DFT results

As measured, Zr5Pb3 (P63/mcm) has a = 8.529, c = 5.864 Å (D8_8). Zr5Pb3 in P6_3/mcm, hexagonal was studied in PBEsol, where its lattice parameter a equals 8.548 Å and its c-axis lattice parameter equals 5.795 Å.

LuNi in Pnma, orthorhombic was studied in r2SCANh, where its lattice parameter a equals 6.944 Å, its b-axis lattice constant equals 4.014 Å and its c-axis lattice parameter equals 5.302 Å.

In the lab, LiVO2 (R-3m) shows a = 2.84, c = 14.7 Å (α-NaFeO2 type). layered LiVO2 was studied in SCAN, where its lattice parameter a equals 2.897 Å and its c-axis lattice parameter equals 14.514 Å.

Experiment gives FeWO4 (P2/c) a = 4.742, b = 5.722, c = 4.971 Å (synchrotron powder XRD, on the paper's own axes). Within LDA, wolframite-type ferrous tungstate is found to have a lattice parameter a of 4.565 Å, a b-axis lattice constant of 5.572 Å, a c-axis lattice parameter of 4.869 Å and a lattice angle β of 89.33 deg.

Experiment gives CoGa3 (P42/mnm) a = 6.26, c = 6.48 Å (CoGa3 type, tP16). CoGa3 in P4_2/mnm, tetragonal was studied in r²SCAN, where its lattice parameter a equals 6.178 Å and its c-axis lattice parameter equals 6.400 Å.

As measured, Ti4O7 (P-1) has a = 5.593 Å (X-ray diffraction, on the paper's own axes). Within r2SCAN+D3, Magnéli phase tetratitanium heptaoxide is found to have a lattice parameter a of 5.573 Å, a b-axis lattice constant of 6.897 Å, a c-axis lattice parameter of 7.089 Å, a unit-cell parameter α of 64.20 deg, a lattice angle β of 71.18 deg and a γ of 74.97 deg.

Experimentally, Dy4GaSbS9 (Aea2) has a = 13.476, b = 13.81, c = 14.011 Å (293 K, diffraction, on the paper's own axes). Dy4GaSbS9 in Aea2, orthorhombic was studied in PBE+D3, where its lattice parameter a equals 13.391 Å, its b-axis lattice constant equals 13.673 Å and its c-axis lattice parameter equals 13.883 Å.

As measured, MnPS3 (C2/m) has a = 6.077, b = 10.55, c = 6.805 Å (monoclinic layered, powder XRD, on the paper's own axes). Within r2SCANh, MnPS3 in C2/m is found to have a lattice parameter a of 6.075 Å, a b-axis lattice constant of 10.525 Å, a c-axis lattice parameter of 7.043 Å and a lattice angle β of 106.45 deg.